Simulation summary

Q: What does PBEsol give for ZnSe?
A: The cell volume per atom is 22 Å^3/atom.
Experiment gives it a volume of 22.55 Å³/atom (diffraction).